| Formula | Symmetry | Method | Volume [Å3/atom] | observed |
|---|---|---|---|---|
| Cs$_2$LiAlH$_6$ | Fm-3m | r2SCAN+rVV10 | 14.8 | - |
| PbHfO$_3$ | P4mm | r2SCAN meta-GGA | 14.3 | PbHfO3 (Pbam): volume 13.97 Å³/atom (diffraction) |